Calculated properties

- TiNb2N in P4/nmm, on the lattice of HfNb2N: r2SCAN+SOC density of states within about 0.2 eV of the Fermi level 0.677 states/eV per atom
- Ga4BSb5 in R3m: optB86b-vdW density of states within about 0.2 eV of the Fermi level 0.038 states/eV per atom
- CsVOBr2Cl2 in C2: mBEEF energy of formation -1.71 eV/atom
- BaSnO3 in Cmcm: PBEsol volume 14.4 Å³/atom; vs measured: BaSnO3 (Pm-3m): volume = 13.87 Å³/atom (diffraction)
- Ru4PdSi5 in P4/mmm: HSE06 computed band gap 0.00 eV
- ordered PbS0.5Se0.5 in P-4m2: PBEsol (remark: doubtful) mean electron mass 0.49 m_e
- Ca2PdCuAl4 in Amm2: PET-MAD-S 1.6 (machine-learned potential) bulk modulus 58 GPa
- Ru4NiAl5 in P4/mmm: optB88-vdW density of states within about 0.2 eV of the Fermi level 0.654 states/eV per atom
- TlSe-type In0.5Ga0.5Se: Hartree-Fock volume 31.4 Å³/atom
- TlInTeS4 in I-4: PET-OMAD-S (machine-learned potential) bulk modulus 18 GPa
- MgB2GeO6 in R-3: r²SCAN energy of formation -2.48 eV/atom
- NaLiSnF6 in P312, on the lattice of NaLiTiF6: PBEsol (remark: without LO-TO splitting) top optical phonon 571 cm-1